DFT-PBEsol gives cubic YHg (Pm-3m, cubic) ((001)-plane biaxial strain: -1%) (remark: doubtful: differences from other cells or methods may come from unequal k-meshes, smearings or other settings; without LO-TO splitting) a highest optical phonon frequency at Γ of 104 cm-1.
PET-OMAD-S (machine-learned potential) predicts that trigonal Ga2Al3BSb6 (P3m1, trigonal) has a cell volume per atom of 27.0 A^3/atom.
DFT-PBEsol predicts that tetragonal Sr2HfTiO6 (P4/mmm, tetragonal) ((100) biaxial strain, ε∥ = -1.5%, ε⊥ = 0) has a directionally averaged hole effective mass (harmonic mean) of 1.179 m0, an elastic strain energy of 8.488 meV per atom and a mean in-plane stress (negative in compression) of -6.965 GPa.
PBE+D3(BJ) predicts that a 2D slab of BiSbTe3 (+3% equibiaxial in-plane strain) (remark: doubtful) has a directionally averaged hole effective mass (harmonic mean) of 0.346 m0.
DFT (LDA) gives rhombohedral NbGe2Sb (R3m, rhombohedral) (with the lattice vectors of VGe2Sb) an electronic density of states near the Fermi level (within about 0.2 eV) of 0.505 states/eV per atom and a ⟨vF⟩ of 3.779 10⁵ m/s.
DFT-PBEsol predicts that cubic Cs2SiF6 (Fm-3m, cubic) (with the lattice vectors of Cs2GeF6) has an effective mass of electrons of 0.51 m0.
PBE+U predicts that Hg4CrGaO7 (P63/mmc) has a ΔEf of -1.08 eV per atom.
r²SCAN+D3(BJ) predicts that ScCu2InO4 (P-3m1) (remark: without LO-TO splitting) has a highest optical phonon frequency at Γ of 746 cm-1.
r²SCAN+rVV10 gives rhombohedral Sb2Te3 (R-3m, rhombohedral) ((0001)-plane biaxial strain: +1.5%) (remark: without LO-TO splitting) a highest optical phonon frequency at Γ of 167 cm-1. Measurements on unstrained Sb2Te3 (rhombohedral, R-3m) find a highest zone-centre phonon of 165 cm⁻¹ (Raman spectroscopy).
PET-OMat-S (machine-learned potential) predicts that tetragonal SnSi3 (P-4m2, tetragonal) ((001)-plane biaxial strain: -1.5%) has a cell volume per atom of 23.4 A^3/atom.
Stillinger-Weber (force field) predicts that Hg3S2Se (I-4m2) has a B0 of 62 GPa.
non-SCC DFTB (tight binding) predicts that alpha-quartz SiO2 (P3221) (+1% biaxial strain in the (0001) plane, other dimensions held) has an elastic strain energy of 0.557 meV per atom and a mean in-plane stress (negative in compression) of 0.724 GPa.
PBEsol+SOC gives rhombohedral Bi (R-3m, rhombohedral) an electronic density of states near the Fermi level (within about 0.4 eV) of 0.233 states/eV per atom.
PET-OMat-S (machine-learned potential) gives hexagonal ThAu2 (P6/mmm, hexagonal) a cell volume per atom of 22.8 A^3/atom. Measurements on it find a volume of 22.25 Å³/atom (diffraction).
SevenNet-0+D3(BJ) (machine-learned potential) predicts that cubic Ba2AlNbO6 (Fm-3m, cubic) has a cell volume per atom of 12.9 A^3/atom.
SevenNet-0 (machine-learned potential) gives rhombohedral InScO3 (R32, rhombohedral) a ΔEf of -2.56 eV per atom.